Formula	Space group	System	Method	Remark	Volume per atom [Å^3/atom]	observed
Ir2TaB4	Immm, No. 71	-	r²SCAN	-	9.7	-
HgCa2I4	R-3m, No. 166	-	optB86b-vdW	-	40.5	-
Ba2La2O2S3	C2/m	-	TM	-	25.4	-
Ti3WRu4	P4/mmm	-	PBEsol	-	14.2	-
Ga4ZnMgO8	R3m, No. 160	-	PET-MAD-S 1.6 (machine-learned potential)	-	10.2	-
BiLiS2	R-3m, No. 166	-0.75% biaxial strain in the (0001) plane	r²SCAN+D4	-	20.9	-
BaIr2Cu	R3m	-	r²SCAN+SOC	-	22.8	-
Cu4TaTi	Immm, No. 71	-	r²SCAN	-	13.2	-
VTi4	I4/m, No. 87	-	HSE03	-	16.5	-
niobium gallium carbide MAX phase	-	+2.4% biaxial strain in the (11-20) plane	OFR2	-	14.7	-
RbCsH2S2	Pm, No. 6	+1.5% biaxial strain in the (100) plane	PBEsol	-	28.0	-
Tl2TeCl2Br4	I4/m	-	r²SCAN	-	32.4	-
stannite copper zinc germanium selenide	I-42m, No. 121	-2% biaxial strain in the (001) plane	HSE06	-	21.7	unstrained Cu2ZnGeSe4 (I-42m): volume 21.73 Å³/atom (diffraction)
MoV5	C2/m, No. 12	-	r²SCAN	-	13.6	-
Cu2RbCs3P2	Pm, No. 6	-3.6% biaxial strain in the (100) plane	r²SCAN	-	31.6	-
Na2CaGeCl6	R3	-	r²SCAN	-	25.7	-
ordered In0.75Ga0.25As	P-4m2, No. 115	-0.75% biaxial strain in the (110) plane	PET-OMAD-S (machine-learned potential)	-	26.7	-
Cd2Sn2As2BiSb	C2, No. 5	+2.4% uniaxial strain along [100]	PBE0	-	32.3	-
TiZrBa2O6	Fm-3m, No. 225	-	SevenNet-0 (machine-learned potential)	-	14.2	-
IrNi2Co9	P-62m, No. 189	-	HSE06	doubtful: the run may have ended in a false, metastable or unconverged electronic or spin state	11.4	-
AlSc2Y3N6	P3m1, No. 156	-	PET-OMat-S (machine-learned potential)	-	12.6	-
CuHfSc4	P4/mmm, No. 123	-	r²SCAN+rVV10	-	21.8	-
Ga2TiMg	P4/mmm, No. 123	+1.6% uniaxial strain along [001]	PET-OMAD-S (machine-learned potential)	-	16.0	-
LiSi2P3	Imm2, No. 44	-	PBEsol	-	18.8	-
PtTiS2Se2	P-3m1, No. 164	-	LDA	-	19.0	-
IrLaSi	P4/nmm, No. 129	-	r²SCAN	-	22.1	IrLaSi (P213): volume 21.47 Å³/atom (diffraction)
GaRbBr2Cl	P-1, No. 2	-	r²SCAN	-	35.4	-
HgCd3Se2Te2	Cmm2	-	r²SCAN	-	32.1	-
Ga3Au6NbTa2	Cmmm, No. 65	-	HSE03	-	17.1	-
Al6CuSi2	P-62m, No. 189	-	MACE-MPA-0 (machine-learned potential)	-	15.8	-
CsK2BiO4	I-42m	at 5 GPa	PET-OMAD-S (machine-learned potential)	-	19.4	-
AgAl7	Cmmm	-	PET-OMAD-S (machine-learned potential)	-	16.3	-